First-principles data

Measurements on CuBS2 (I-42d) find a band gap of 3.61 eV (powder, UV-Vis diffuse reflectance).
Q: What does r²SCAN give for CuBS2 [I-42d]?
A: The theoretical bandgap energy is 2.0 eV.

Q: What does r2SCANh give for Sr8Pt8Te7SeO48 [P312, no. 149]?
A: The theoretical band gap with SOC is 3.56 eV, the theoretical density is 6.60 g cm⁻³ and the decomposition energy ΔE_d (compound minus competing phases) is 14 meV atom⁻¹.

In the lab, Y2O3 (cubic, Ia-3) shows a formation enthalpy of -455.4 kcal/mol (298 K).
Q: What does r²SCAN give for Y2O3 [R-3, no. 148]?
A: The formation energy per atom is -3.8 eV atom⁻¹.

Q: What does r²SCAN give for HoNiGe3 [Cmmm]?
A: The shear elastic modulus is 68 GPa and the E is 168 GPa.

Q: What does r²SCAN give for a neutral cobalt vacancy (V_Co) in FeCoPt2 [P4/mmm, no. 123]?
A: The change in net magnetic moment per vacancy is -1.87 Bohr magnetons.

Task: estimate the r²SCAN result for Sr2Ni9Zn [Cmmm, no. 65].
Answer: formation energy per atom 0.0 eV atom⁻¹

Task: estimate the r2SCAN+rVV10 result for Cu7Si [Fm-3m, no. 225].
Answer: bulk modulus B_0 174 GPa

Task: estimate the r²SCAN result for an Er2GaAl3(10-17) slab [R-3m, no. 166].
Answer: workfunction 3.5 eV

Task: estimate the r²SCAN result for an AgCu2SbTe4(112) slab [I-42m, no. 121].
Answer: r²SCAN adsorption energy of H -0.36 eV, r²SCAN adsorption energy of Cl -0.33 eV and E_ads(H) − E_ads(Cl) (r2SCAN) -0.03 eV

Task: estimate the HSE result for InAsTe3 [Cmc21, no. 36].
Answer: theoretical smallest direct band-gap energy E_g,dir 0.89 eV and theoretical band gap with SOC 0.52 eV

In the lab, CrB4 (Pnnm) shows a bulk modulus of 230 GPa (powder, high-pressure X-ray diffraction).
Task: estimate the r²SCAN result for oP10-CrB4.
Answer: bulk modulus B_0 282 GPa

Q: What does r²SCAN give for Ir3Ga5 [P-4n2, no. 118]?
A: The formation energy per atom is -0.5 eV atom⁻¹.

Q: What does r²SCAN give for beta-Ni2As2O7 [C2/m, no. 12]?
A: The shear elastic modulus is 55 GPa and the E is 145 GPa.

Task: estimate the r²SCAN result for ScTi3N4 [C2/m, no. 12].
Answer: shear elastic modulus 191 GPa and E 465 GPa

Task: estimate the GGA-PBEsol result for L12 Ni3Ge.
Answer: theoretical density 9.43 g cm⁻³ and N(E_F) 0.51 per eV per atom

Task: estimate the r2SCAN+rVV10 result for CrVO4-type InPO4 [Cmcm, no. 63].
Answer: magnetization M 0.0 μB/atom

Q: What does GGA-PBEsol give for a Hf3Cu4Si2(20-21) slab [P-62m, no. 189]?
A: The surface energy σ is 2.2 J/m2.

Task: estimate the r2SCAN+U result for the (130) surface of MnFe3O5 [Cmcm] (on: anion).
Answer: anion-site adsorption energy of CH3 0.64 eV

Task: estimate the r²SCAN result for a Cu9Ag(110) slab [Pmmm, no. 47].
Answer: workfunction 4.8 eV

Task: estimate the r²SCAN result for TaCuGa2 [I4/mmm, no. 139].
Answer: formation energy per atom 0.1 eV atom⁻¹

Task: estimate the r²SCAN result for a Li2AuGa(210) slab [F-43m, no. 216].
Answer: surface energy σ 1.0 J/m2

Task: estimate the r²SCAN result for a Na8Tl7Ni8(BF4)F44(001) slab [P1, no. 1] (remark: may be polar).
Answer: surface energy σ 0.3 J/m2

Q: What does r2SCAN+rVV10 give for KSrVO4 [Pnma]?
A: The magnetization M is 0.0 μB/atom.

Task: estimate the r²SCAN result for an In8W(PF6)7F6(01-1) slab [P-1, no. 2].
Answer: surface energy σ 0.1 J/m2